{"compound": "ReGaSi", "space_group": "I4mm", "method": "r2SCAN", "volume [A^3/atom]": 14}
{"compound": "RbGeF3", "space_group": "Pna2_1", "method": "r2SCAN", "volume [A^3/atom]": 20}
{"compound": "Pb4Ti3VO12", "space_group": "I4mm", "method": "r2SCAN", "volume [A^3/atom]": 13}
{"compound": "Ti5ZnB3N2", "space_group": "Cmcm", "method": "PBEsol", "volume [A^3/atom]": 10}
{"compound": "LaCoGe", "space_group": "P-62m", "method": "r2SCAN", "volume [A^3/atom]": 22, "experimental value": "LaCoGe (P4/nmm): volume = 20.60 Å³/atom (diffraction)"}
{"compound": "PrNdTe2", "space_group": "P4/mmm", "method": "r2SCAN+rVV10", "volume [A^3/atom]": 32}
{"compound": "MgNi3Ge2", "space_group": "P6/mmm", "method": "r2SCAN", "volume [A^3/atom]": 14}
{"compound": "Tl2Hg4GaCl9", "space_group": "P-1", "method": "HSEsol", "volume [A^3/atom]": 32}
{"compound": "VO(SO4)", "space_group": "C2", "method": "r2SCAN+U", "volume [A^3/atom]": 11, "experimental value": "VO(SO4) (Pnma): volume = 11.72 Å³/atom (diffraction)"}
{"compound": "Ba2InUS6", "space_group": "P2_1/c", "method": "r2SCANh", "volume [A^3/atom]": 26}
{"compound": "NbRe4N3", "space_group": "P-6m2", "method": "r2SCAN", "volume [A^3/atom]": 11}
{"compound": "Mn3Fe4Co8Ga", "space_group": "Pm-3m", "method": "r2SCAN", "volume [A^3/atom]": 11}